1. alpha-quartz SiO2 (P3_221, no. 154), +3% uniaxial strain along [0001], other dimensions held: PBE0@PBE computed lowest direct bandgap 8.411 eV [lab value: unstrained SiO2 (P42/mnm): optical gap 8.75 eV (single crystal, 290 K, optical absorption threshold)]
2. NbMoS3Se (P3m1): GFN1-xTB (tight binding) cell volume per atom 17.4 Å³/atom
3. HgZnNCl (P3m1, no. 156): PET-OMat-S+D3(BJ) (machine-learned potential) softest optical mode frequency at q = 0 (negative if unstable) 25.10 cm-1
4. LuTaO4 (P-4m2), at 12 GPa: GW (G0W0 from PBE) (remark: doubtful) computed lowest direct bandgap 2.215 eV